Simulation summary

Crystal; Space group; Case; Method; Remark; Result; lab value
AgNbO3; Fd-3m; -; GGA-PBE; -; calculated VBM–CBM gap 0.91 eV; AgNbO3 (phase not stated): band gap 2.86 eV
AuTe2I; Pmma; -2% biaxial strain in the (001) plane; SevenNet-l3i5 (machine-learned potential); -; cell volume per atom 32.2 Å³ per atom; unstrained AuTe2I (Pmma): volume 30.24 Å³/atom (diffraction)
MoSSe; P63mc; +1.6% biaxial strain in the (0001) plane; GFN1-xTB (tight binding); doubtful: it relaxed to a cell whose proportions differ from the given one's by over 8%; cell volume per atom 19.4 Å³ per atom; -
cubic nickel disilicide; Fm-3m, cubic; under biaxial strain of +1.2% in the (001) plane; MACE-MPA-0 (machine-learned potential); -; "E_strained − E_unstrained 2.205 meV atom⁻¹; half-trace of the in-plane stress tensor (compression negative) 2.161 GPa"; -
AlBN2; P3m1; +3% biaxial strain in the (0001) plane, other dimensions held; GLLB-SC; -; effective mass of electrons 0.57 m₀; -
rhombohedral iron palladium; R-3m, rhombohedral; -; GGA-PBE; -; ΔH_f 0.02 eV atom⁻¹; -
BiAlO3; R-3c; -; GGA-PBEsol; -; cell volume per atom 10.7 Å³ per atom; -
orthorhombic Ti2V2Si3Hf; Pmmm, orthorhombic; -; r²SCAN; -; cell volume per atom 14.8 Å³ per atom; -
GeBi2Te4; -; 2D sheet, uniaxially strained by +2% along a shortest lattice vector, transverse dimensions unchanged; SCAN; doubtful; ionization potential (IP) 4.83 eV; -
BiOCl; P4/nmm; on the lattice of YOCl; HSE06@PBE; -; calculated VBM–CBM gap 3.66 eV; unstrained BiOCl (tetragonal, P4/nmm): band gap 3.2 eV
fluorite calcium difluoride; -; shear strain of +2.25% between the [001] and [110] directions; GGA-PBEsol; -; "⟨d_NN⟩ 2.328 angstrom; minimum first-shell coordination distance d_min of F 2.328 angstrom; longest center-to-vertex distance in the F coordination polyhedron 2.365 angstrom"; -
trigonal TiMoSTe3; P3m1, trigonal; uniaxial strain ε = -0.75% along [0001]; rev-vdW-DF2; -; average lateral strain 0.067 %; -
monoclinic WAs2O7; P21/c, monoclinic; under biaxial strain of +1.6% in the (010) plane; DFT-LDA; -; cell volume per atom 13.8 Å³ per atom; -
orthorhombic cadmium thioindate; Aem2, orthorhombic; -; GGA-PBEsol; -; relative energy vs. I-4 ordering 13.65 meV atom⁻¹; -
cubic BaVO3; Pm-3m, cubic; -; GGA-PBE; -; "density of states within about 0.2 eV of the Fermi energy 0.349 states/eV per atom; spin polarization near E_F 12.96 %; G_H 102.6 GPa; E_Hill 250.3 GPa; c11 247.3 GPa; c12 99.54 GPa"; -
monoclinic Cd3In2GeO8; Cm, monoclinic; under biaxial strain of -0.5% in the (001) plane; GGA-PBEsol; -; cell volume per atom 13.5 Å³ per atom; -